DFT results

Crystal & Space group & Case & Functional & Remark & Result & experiment \\
\hline
diamond cubic Si & Fd-3m & - & MS2 & - & average volume per atom 20 Å^3/atom & volume = 20.02 Å³/atom (298 K, diffraction) \\
fluorite-type PbF2 & - & (001) in-plane biaxial strain of -1.2% & HSE06@PBE & - & calculated VBM–CBM gap 5.7 eV & unstrained PbF2 (cubic, Fm-3m): band gap = 5.0 eV \\
RbYS2 & R-3m & (11-20) in-plane biaxial strain of +1% & PET-OMAD-S (machine-learned potential) & - & strain energy Es 1.475 meV/atom; mean in-plane normal stress in the tension-positive convention 0.894 GPa & - \\
La3AgGeS7 & P6_3 & - & DFT-PBE & doubtful & electron band mass 1.09 mₑ & - \\
24R-SiC & - & ε_biax = +1% in the (0001) plane, all other strains zero & GFN1-xTB (tight binding) & - & electron band mass 0.59 mₑ & unstrained SiC (α, wurtzite, P63mc): electron mass = 0.6 m_e \\
WTiO4 & Cmmm & uniaxially strained by +2.4% along [010] & DFT-PBEsol & - & lattice parameter a 6.640 Å; unit cell dimension b 7.024 Å; lattice constant c 2.813 Å; ρ_calc 7.484 g cm⁻³; average nearest-neighbor distance ⟨dNN⟩ 1.982 Å; minimum first-shell distance around W 1.958 Å & - \\
KH2PO3S & Cm & ε_biax = +1% in the (010) plane, all other strains zero & PBE0@PBE & - & calculated VBM–CBM gap 6.7 eV & - \\
InGa5N6 & Cm & (001) in-plane biaxial strain of +1% & PET-OMat-S (machine-learned potential) & - & strain energy Es 2.245 meV/atom; mean in-plane normal stress in the tension-positive convention 2.892 GPa & - \\
wurtzite MgSe & P6_3mc & - & DFT (LDA) & - & softest optical mode frequency at q = 0 (negative if unstable) 53.70 cm^-1 & - \\
YAlO3 & R-3c & +1.5% uniaxial strain along [0001], other dimensions held & HSE06@PBE & - & calculated VBM–CBM gap 7.0 eV & - \\
Ba2BiSbS6 & C2/m & +1.5% uniaxial strain along [100] & DFT-PBE & - & strain energy Es 0.826 meV/atom; uniaxial tensile stress (negative in compression) 0.652 GPa & - \\
AlSb & F-43m & +1.2% biaxial strain in the (111) plane & PET-OMAD-S (machine-learned potential) & - & strain energy Es 2.922 meV/atom; mean in-plane normal stress in the tension-positive convention 1.340 GPa & - \\
Ga5AlSb6 & C222 & - & DFT-PBEsol & doubtful: it includes the strain energy of another functional's geometry & ΔEf -0.1 eV per atom & - \\
Ag6SiCrO8 & R3 & - & PBEsol+U & doubtful: it relaxed to a cell whose proportions differ from the given one's by over 8% & average volume per atom 14 Å^3/atom & - \\
AuAlBr4 & Cmmm & - & PET-OMAD-S+D3(BJ) (machine-learned potential) & without LO-TO splitting & highest-frequency Γ mode without LO–TO splitting 319 cm^-1 & - \\
CsLaTi2S6 & P-6m2 & under an applied pressure of 4.5 GPa & DFT (LDA) & - & near-Fermi-level density of states (DOS, window half-width ≈ 0.2 eV) 0.294 states/eV per atom & - \\
MgSnTa2O8 & Amm2 & ε_biax = +1% in the (010) plane, all other strains zero & DFT-PBE & - & average nearest-neighbor distance ⟨dNN⟩ 1.935 Å; minimum first-shell distance around Ta 1.838 Å; maximum first-shell Ta–neighbour separation r_max 2.161 Å & - \\
In2GaP2As & Imm2 & - & mBJ & - & directional harmonic mean hole mass ⟨1/mh*⟩⁻¹ 0.241 mₑ & - \\
ordered Ga0.5Al0.5P & P3m1 & - & DFT-PBEsol & - & average volume per atom 20 Å^3/atom & - \\
trigonal Se & - & (11-20) in-plane biaxial strain of +1.2% & PBE+D3(BJ) & - & lattice parameter a 4.084 Å; lattice constant c 5.198 Å; ρ_calc 5.303 g cm⁻³; average nearest-neighbor distance ⟨dNN⟩ 2.446 Å; minimum first-shell distance around Se 2.444 Å; maximum first-shell Se–neighbour separation r_max 2.450 Å & unstrained Se (gray hexagonal, P3121): a = 4.366, c = 4.954 Å; unstrained Se (hexagonal (metallic), P3121): density = 4.79 g/cm³ \\
anti-Ruddlesden–Popper Ca4Bi2O & - & - & r2SCAN+rVV10 & without LO-TO splitting & highest-frequency Γ mode without LO–TO splitting 328 cm^-1 & - \\
In2Ga5P7 & R3m & ε_biax = +1.5% in the (0001) plane, all other strains zero & DFT-PBE & - & directional harmonic mean hole mass ⟨1/mh*⟩⁻¹ 0.183 mₑ; strain energy Es 4.950 meV/atom; mean in-plane normal stress in the tension-positive convention 2.404 GPa & - \\
LiCrPBr & P3m1 & +4.5% biaxial strain in the (0001) plane, other dimensions held & DFT-PBE & - & maximum local spin moment 2.830 μB & - \\
LaLuAl2O6 & I-42m & under an applied pressure of 1.5 GPa & HSE06+D3(BJ)-ATM & - & calculated VBM–CBM gap 5.4 eV & - \\